DFT results

Formula & Symmetry & Case & Functional & Result & expt. \\
\hline
ordered W$_{0.5}$Mo$_{0.5}$Se$_{2}$ & #8 & 2D sheet, 1L & MACE-MPA-0+D3(BJ) (machine-learned potential) & cleavage energy 0.48 J m⁻² & - \\
ordered AlP$_{0.5}$As$_{0.25}$Sb$_{0.25}$(11$\bar{2}$0) & #160 & 10.1-Å-thick slab & HSE06 & calculated direct gap E$_{g}$,dir 1.491 eV & - \\
PtPd$_{3}$Si$_{2}$Ge$_{2}$ & #36 & - & PBEsol & enthalpy of formation -0.58 eV/atom & - \\
TiZr$_{2}$SiO$_{8}$ & #12 & - & r²SCAN & direction-averaged hole mass m$_{h}$ (harmonic mean) 2.044 m₀ & - \\
alpha-cristobalite SiO$_{2}$ & - & - & non-SCC DFTB (tight binding) & mean atomic volume 13.5 A^3/atom & volume 14.11 Å³/atom (10 K, diffraction) \\
CdZn$_{2}$SSe$_{2}$(0 1 0) & #8 & 6.1-Å-thick slab & MACE-MPA-0 (machine-learned potential) & surface energy 0.32 J m⁻² & - \\
ordered Zn$_{0.25}$Cd$_{0.75}$Se$_{0.5}$S$_{0.25}$Te$_{0.25}$ & #6 & - & Stillinger-Weber (force field) & arithmetic mean of the Voigt and Reuss shear moduli 30.22 GPa; E$_{Hill}$ 77.10 GPa; frequency of the highest optical mode at Γ in the computed cell 404.7 cm-1; formation energy referenced to the Pmm2 phases of Cd$_{4}$Se$_{2}$STe and Zn$_{4}$Se$_{2}$STe 7.635 meV per atom; Poisson's ratio ν$_{H}$ in the Hill approximation 0.276; polycrystalline longitudinal sound velocity 4.200 km/s & - \\
Cs2AgYCl6 & Fm-3m & Ba substituting for Y, 1 in 4 & PBEsol & calculated largest spacing between adjacent energy levels near the Fermi level 3.330 eV; calculated HOMO-LUMO gap 0.000 eV & - \\